First-principles data

MnVO4 in Cmcm, double counting: following, bands: r2scan, kelvin: 600 / r2SCAN+DMFT at 600 K, paramagnetic / gap of the paramagnet by DMFT: 1.25 eV / paramagnet's largest lasting local moment along one axis by DMFT: 3.82 μB / largest instantaneous local moment along one axis by DMFT: 3.90 μB
Na4SiO4 in P-1 / DFT-r2SCAN / magnetic moment: 0.00 μB per atom
ilmenite ZnSnO3 / DFT-r2SCAN / density: 6.76 g/cm³ / cohesive energy: 4.37 eV/atom
SbPO2F6 in P-1 / diffusion Monte Carlo on cohesion (with LDA's fixed nodes, against r2SCAN+rVV10) / correction by diffusion Monte Carlo to the cohesive energy: -0.06 eV per atom
Ca2Ru2O7 in Fd-3m, (311) surface / DFT-r2SCAN (remark: may be polar) / surface energy: 1.49 J/m²
L21 Fe2VAl, compare: elements / RPBE / volume in RPBE: 11.84 Å³ per atom / formation energy in RPBE: -0.390 eV per atom
CS2O3F2 in P3121 / DFT-HSE06 / calculated least direct gap: 4.15 eV
Y3Cu2Ga in P-3m1 / DFT-r2SCAN / volume: 21.6 Å³ per atom
beta-Mn2V2O7 in C2/m, element: Mn / PBEsol+U+V (U and V by linear response) / largest moment of an atom by PBEsol+U+V: 4.19 μB
TlGaTe2 in I4/mcm / the RPA on a reaction (on r2SCAN's orbitals, with some energies from r2SCAN+rVV10) (remark: with the correction of another form of a product) / energy to give off solid Te by the RPA: 0.93 eV per Te atom
Ag2PO3F in C2/c / DFT-r2SCAN / density: 5.54 g/cm³ / energy above competing phases: 4 meV/atom / cohesive energy: 4.23 eV/atom
ErNiGeSi2 in Cmmm / DFT-r2SCAN / bulk modulus: 124 GPa
PbBi6Te10 in R-3m / r2SCAN+rVV10 / volume: 35.0 Å³ per atom; vs observed: volume = 33.75 Å³/atom (diffraction)
TaMoO4 in Cmmm / DFT-r2SCAN / magnetic moment: 0.00 μB per atom
chalcopyrite CuGaSe2 / AFQMC on cohesion (against r2SCAN+rVV10) / correction by AFQMC to the cohesive energy: -0.12 eV per atom
Na2GeO3 in Cmc21 / the RPA on the volume (on PBEsol's orbitals) / volume by the RPA: 13.90 Å³ per atom; vs observed: volume = 13.83 Å³/atom (diffraction)
Fe5Sn7 (110) in I4mm / DFT-r2SCAN / work function: 4.33 eV
ordered MgGe0.5Si0.5P2 in I-4 / DFT-r2SCAN / volume: 21.4 Å³ per atom
Mn3CoSi4 in R3 / DFT-r2SCAN / largest atomic moment: 2.10 μB / magnetisation: 0.79 T / size of the spin polarisation at Fermi level: 58 % / lead of parallel spins over the best other order: 34 meV per magnetic atom
LiZrGe in P4/nmm / the RPA on a second structure type (on r2SCAN's orbitals) / relative energy of the half-Heusler form by the RPA: 318 meV per atom / absolute RPA energy difference from the half-Heusler form: 318 meV per atom
WC-type HfS in P-6m2 / DFT-r2SCAN / volume: 17.1 Å³ per atom
La3In5TaO14 in P321 / DFT-r2SCAN / formation energy: -2.51 eV per atom
BaCd2Cl6 in P-31m / DFT-HSE06 / calculated band gap: 5.41 eV
Cu3NbO4 in I-42m / DFT-r2SCAN / mean voltage with Li down to 0.05 V: 1.21 V / capacity for Li down to 0.05 V: 733 mAh/g / change of volume with Li down to 0.05 V: 75 %